At the PBE+rVV10L level, a free-standing 2D crystal of 1T'-molybdenum ditelluride (3L) shows a workfunction of 4.5 eV. When MoTe2 (1T' (monoclinic), P21/m) is measured, the work function is 4.5 eV (film, UPS).

According to DFT (PBEsol), the (100) surface of Co3Pd (space group Imm2) (5.1 Å film) has a workfunction of 4.5 eV.

According to DFT (PBEsol), monoclinic nickel diphosphide(001) (9.7 Å thick layer) has a workfunction of 5.1 eV.

According to DFT (PBE), CrB-type nickel monoboride(001) (7.5 Å thick layer) has a workfunction of 5.1 eV.

According to DFT (PBE), the (010) surface of PdNiGeSi (space group P21/m) (3.4 Å film) has a workfunction of 4.6 eV.

According to optB86b-vdW, layered LCO(11-20) (7.0 Å thick layer) has a workfunction of 4.5 eV. Experiment gives LiCoO2 (R-3m) a work function of 4.36 eV (p-type).

According to DFT (PBEsol), the (110) surface of Ti (space group Fm-3m) (14.3 Å film) has a workfunction of 3.4 eV. In experiments on Ti (P63/mmc), the work function is 4.1 eV (approximate value, photoelectric threshold).

At the DFT (PBEsol) level, L12 AlCu3(111) (8.5 Å thick layer) shows a workfunction of 4.8 eV.

According to DFT (PBE), CoNiSi4(100) (space group P4/nmm, no. 129) (5.7 Å thick layer) has a workfunction of 4.9 eV.

At the DFT (PBE) level, the Vac_Ca^0 defect (next to 6 Cl) in a sheet of CaFCl (36-site supercell) (remark: doubtful) shows a workfunction of 7.7 eV.

According to BLYP, a (001)-oriented film of tantalum monoboride (TaB) (~8 Å thick, outermost Ta replaced by Nb) has a workfunction of 3.2 eV.

According to WC, TaVH(010) (space group Cm, no. 8) (6.4 Å thick layer) has a workfunction of 3.3 eV.